First-principles data

According to a hybrid's calculation of manganese's light (HSE06 ΔSCF on r2SCAN+U's structure, scaled to measurement), monoclinic ordered Ba0.5Ca0.5Cl2 (P2/c) has a Mn²⁺ photoluminescence (PL) energy of 2.126 eV.

At the r2SCAN+rVV10 level, interstitial B in Pb3SnTe4 (P4/mmm) shows a binding energy of an extra boron atom to the host lattice of -3.11 eV, a relaxation volume of one B interstitial of 18.8 Å3 and a change in the cell's net magnetic moment due to a single boron interstitial of 0.00 μB.

According to r2SCAN+rVV10, tetragonal SrV4O9 (P4/n) has a mass density of 4.07 g/cm3, an energy above the convex hull of competing phases of 47 meV per atom and an atomisation energy per atom of 6.19 eV per atom.

According to r2SCAN+rVV10, monoclinic CuCrAs2Se6 (C2) (remark: the magnetic order is undecided) has a largest site-resolved magnetic moment of 2.85 μB, a μ0M of 0.15 T and an E(lowest non-FM order) − E(FM) of 0.0 meV per magnetic atom.

According to r²SCAN, monoclinic BiCd2AlO6 (P21/c) has a K0 of 177 GPa.

At the r2SCAN+rVV10 level, GdAuTe2 (P-421m) shows an average volume per atom of 29 A^3/atom.

According to GGA-PBEsol, TaPt6Zn (P4/mmm) has a mass density of 19.67 g/cm3, an energy above the convex hull of competing phases of -48 meV per atom and a density of states at the Fermi level of 0.51 per eV per atom.

At the r²SCAN level, Lu3TlC2 (P63/mmc) (remark: the magnetic order is undecided) shows a total magnetic moment per atom of 0.2 Bohr magnetons per atom.